First-principles data

When CaF6Mn in R-3, rhombohedral is calculated with hybrid DFT (HSE06) (remark: doubtful: it relaxed to a cell whose proportions differ from the given one's by over 8%), the calculated energy band gap is 5.52 eV. In the lab, Sr2FeNbO6 (Fm-3m) shows a band gap of 2.06 eV (cubic double perovskite). When strontium iron niobate (Sr2FeNbO6) in Fm-3m, cubic is calculated with HLE17, the calculated energy band gap is 1.05 eV. In experiments on unstrained Nb2O5 (amorphous), the band gap is 3.4 eV. We ran DD-r2SCANH on diniobium pentoxide (Nb2O5) in C2/m, monoclinic ([100]–[010] shear strain: +1.12%) and found that its calculated energy band gap is 5.10 eV. We ran GW (G0W0@r2SCAN) on carbon ditelluride (CTe2) in Pbcn, orthorhombic ((001) in-plane biaxial strain of -0.8%) and found that its calculated energy band gap is 2.25 eV. When Ga5N2P2As in Imm2 (-1% uniaxial strain along [010]) is calculated with hybrid DFT (HSE06), the calculated energy band gap is 1.23 eV. We ran HSE06@PBE on CdHgTe4Zn2 in Cm, monoclinic ((001) in-plane biaxial strain of -1%) and found that its calculated energy band gap is 1.13 eV. When In4Mn4Nb3Ta5 in I4mm, tetragonal is calculated with hybrid DFT (HSE06), the calculated energy band gap is 0.00 eV. When Ba3Ni2O6 in I4/mmm, tetragonal ((100) in-plane biaxial strain of -2.4%) is calculated with PBEsol+DMFT, the calculated energy band gap is 0.00 eV. We ran vdW-DF-cx on CsRb2PO4 in I-42m and found that its calculated energy band gap is 3.73 eV. We ran hybrid DFT (HSE06) on ZrTaNb6 in Amm2 (+1.2% shear strain between [001] and [010]) and found that its calculated energy band gap is 0.00 eV. We ran HSE12s on MgNa4Se8Si2Zn in Amm2, orthorhombic (at 2 gigapascals) and found that its calculated energy band gap is 2.38 eV. We ran DFT (LDA) on Bi2ClS4Y in C2/m, monoclinic (at 1 gigapascals) and found that its calculated energy band gap is 1.49 eV. When BaO6Sb4 in P4/mmm, tetragonal (at the lattice parameters of BaV4O6) is calculated with hybrid DFT (HSE06), the calculated energy band gap is 0.00 eV. As measured, ZrS3 (P21/m) has an optical gap of 2.17 eV (monoclinic, single crystal, optical transmission). When ZrS3 in P21/m is calculated with r2SCAN+D3(BJ), the calculated energy band gap is 1.45 eV. When Al8W in I4/mmm, tetragonal (+2% biaxial (001) strain at constant perpendicular cell length) is calculated with DFT (LDA), the calculated energy band gap is 0.00 eV. Experimentally, unstrained Bi2GeTe4 (R-3m) has a band gap of 0.2 eV. We ran DSH on Bi2GeTe4 in R-3m, rhombohedral ((10-10) in-plane biaxial strain of +2%) and found that its calculated energy band gap is 0.97 eV. We ran DFT (r2SCAN) on Mg5Na in P6/mmm, hexagonal (at the lattice parameters of SrMg5) and found that its calculated energy band gap is 0.00 eV. When Ca2HfO6Ti in I4/m, tetragonal (at 1.5 gigapascals) is calculated with evGW0@PBEsol, the calculated energy band gap is 5.39 eV. We ran DFT (r2SCAN) on NbPt10Ti in C2/m, monoclinic and found that its calculated energy band gap is 0.00 eV. We ran N12 on N3NiSr3 in Cmcm, orthorhombic and found that its calculated energy band gap is 0.00 eV. We ran optPBE-vdW on Bi2FeO6Pb in R3, rhombohedral (ordered R3 structure with 42% unlike-atom pairs) and found that its calculated energy band gap is 0.00 eV. When unstrained WS2 (3R, R3m) is measured, the optical gap is 2.07 eV. We ran M06-2X on 3R-WS2 in R3m (+0.5% uniaxial strain along [1-100]) and found that its calculated energy band gap is 3.69 eV. When NS in P21/c is calculated with DFT (LDA), the calculated energy band gap is 2.62 eV. We ran hybrid DFT (HSE06) on Sc2InAl2N5 in P-1 and found that its calculated energy band gap is 3.01 eV. When C6H5FN2 in P-1, triclinic (at 6 gigapascals) is calculated with r2SCAN+D4, the calculated energy band gap is 3.41 eV. When CuGaO6Si2 in R3, rhombohedral is calculated with hybrid DFT (HSE06), the calculated energy band gap is 2.40 eV. We ran PBEsol+DMFT on Ni2S4Si in Fd-3m, cubic (remark: doubtful: the run may have ended in a false, metastable or unconverged electronic or spin state) and found that its calculated energy band gap is 0.00 eV. In experiments on Co (Fm-3m), the band gap is 0 eV (A1, metallic, no gap). When cobalt metal (Co) in Fm-3m, cubic is calculated with DFT (r2SCAN), the calculated energy band gap is 0.00 eV. We ran hybrid DFT (HSE06) on Al2GeSe in I-42d, tetragonal ((001) in-plane biaxial strain of -1.6%) and found that its calculated energy band gap is 1.71 eV. We ran hybrid DFT (HSE06) on Ag3Co2Ru3 in Amm2, orthorhombic and found that its calculated energy band gap is 0.00 eV. We ran hybrid DFT (HSE06) on NbO8TiV2 in C222, orthorhombic and found that its calculated energy band gap is 0.00 eV. When C8H6N2O2Te4 in P-1, triclinic is calculated with HSEsol, the calculated energy band gap is 0.00 eV.